DFT results

Crystal  Symmetry  Case  Method  Remark  Result  experiment
ZrSiO4  I41/amd  +4.5% biaxial strain in the (110) plane, other dimensions held  r2SCAN  without LO-TO splitting  ω_max(Γ) 889 cm-1  unstrained ZrSiO4 (zircon, tetragonal, I41/amd): highest zone-centre phonon 1008 cm⁻¹ (Raman spectroscopy)
AgCu2Sn4  R-3m  -  r2SCAN+SOC  doubtful  density of states within about 0.2 eV of the Fermi energy 0.394 states/eV per atom  -
InBiSbTe  P-1  -  LDA  -  theoretical bandgap energy 0.00 eV  -
Ga₅P₄Sb  I-4m2  -  r2SCAN0  -  theoretical minimum direct energy gap 2.306 eV  -
YZnSn2  P4/nmm  +1% biaxial strain in the (001) plane  HSE06  -  lowest q = 0 optical phonon frequency ν_opt (minus sign if imaginary) 58.53 cm-1  -
Ga6PAs4Sb  P3m1  -  PBEsol+D3(BJ)  -  theoretical bandgap energy 0.00 eV  -
SrAg₂SiSTe₃  Cm  -  PBEsol  -  bulk modulus B0 31 GPa  -
BaAgAuGa₂  Imm2  -  r2SCAN+SOC  -  formation energy per atom -0.50 eV per atom  -